Experimentally, Ba2Cu(BO3)2 (Pnma) has a volume of 14.30 Å³/atom (diffraction).
Q: What does r2SCAN give for Ba2Cu(BO3)2 [C2/m]?
A: The volume is 13.7 Å³ per atom.

Q: What does r2SCAN give for KLiSe [P4/nmm] (at 300 K)?
A: The lattice thermal conductivity (a) is 4.6 W/(m K), the lattice thermal conductivity (b) is 4.6 W/(m K) and the lattice thermal conductivity (c) is 2.3 W/(m K).

Q: What does r²SCAN+rVV10 and HSE06 give for MnO₆Pd₂ [P-31m]?
A: The highest polar longitudinal frequency is 660 cm-1.

Task: estimate the r2SCAN result for monoclinic C₅Nb₆ [C2/m] (at 300 K) (remark: metallic, and in good metals electrons carry most of the heat; the lattice part leaves out scattering by electrons, so may be too high).
Answer: electronic thermal conductivity by Wiedemann Franz at 300 K 21 W/(m K), lattice thermal conductivity (a) 59 W/(m K), lattice thermal conductivity (b) 50 W/(m K) and lattice thermal conductivity (c) 60 W/(m K)

Task: estimate the r2SCAN result for barium hexafluorostannate [R-3].
Answer: mean phonon frequency (Ba) 92 cm-1, mean phonon frequency (Sn) 220 cm-1 and mean phonon frequency (F) 291 cm-1

Task: estimate the HSE06 result for As₂O₁₂S₃ [P2₁/c].
Answer: electronic permittivity 2.77, refractive index 1.66, birefringence 0.103, reflectance below the gap 0.062 and electronic polarisability 20.5 Å³ per formula unit

Q: What does r²SCAN+U and PBEsol+U give for Sr3FeMoO7 [I4mm]?
A: The electronic permittivity is 5.65, the ionic permittivity is 68.8, the refractive index is 2.38, the birefringence is 0.153, the reflectance below the gap is 0.166 and the electronic polarisability is 23.5 Å³ per formula unit.

Task: estimate the r2SCAN result for La3NiInS7 [P63] (at 300 K).
Answer: median free path (heat carriers) 30 nm, median speed (heat carriers) 2.0 km/s and median lifetime (heat carriers) 14 ps

Task: estimate the r2SCAN result for Sc4Se3S2 [C2/m].
Answer: plasma energy 3.2 eV, root mean square Fermi speed 0.45 ×10⁶ m/s, states of both spins at Fermi level 0.41 per eV per atom, electron phonon coupling lambda 0.39, transport electron phonon coupling 0.47 and phonon energy below which half of the transport coupling lies 19 meV

Task: estimate the HSE06 with spin–orbit coupling result for AsRhTi [F-43m].
Answer: undoped carriers of each sign (900 K) 2e+16 per cm³

Q: What does r2SCAN give for lithium barium phosphate [P31c]?
A: The highest phonon frequency is 1112 cm-1, the highest longitudinal phonon frequency at gamma is 1112 cm-1, the mean phonon frequency is 443 cm-1, the Debye temperature of the mean phonon frequency is 849 K, the widest phonon gap is 340 cm-1 and the zero point energy is 82.3 meV/atom.

Task: estimate the r2SCAN result for hexagonal praseodymium(III) hydroxide.
Answer: mean phonon frequency (Pr) 143 cm-1, mean phonon frequency (O) 369 cm-1 and mean phonon frequency (H) 1577 cm-1

Task: estimate the r2SCAN result for A15 Cr₃Ge.
Answer: rms displacement along one axis at 0 K (Cr) 0.040 Å and rms displacement along one axis at 0 K (Ge) 0.037 Å

Task: estimate the r²SCAN and HSE06 result for GdY3O6 [C2].
Answer: elastic constant (C46) -0.2 GPa

Task: estimate the r2SCAN result for BF₁₀PSr [P-62m] (remark: has imaginary modes).
Answer: most imaginary phonon frequency -45 cm-1, highest phonon frequency 1151 cm-1 and highest longitudinal phonon frequency at gamma 1135 cm-1

Task: estimate the r2SCAN result for Ag₂Se₃Si [P2₁/c].
Answer: rms displacement at 298 K (Se, a) 0.127 Å, rms displacement at 298 K (Se, b) 0.132 Å and rms displacement at 298 K (Se, c) 0.133 Å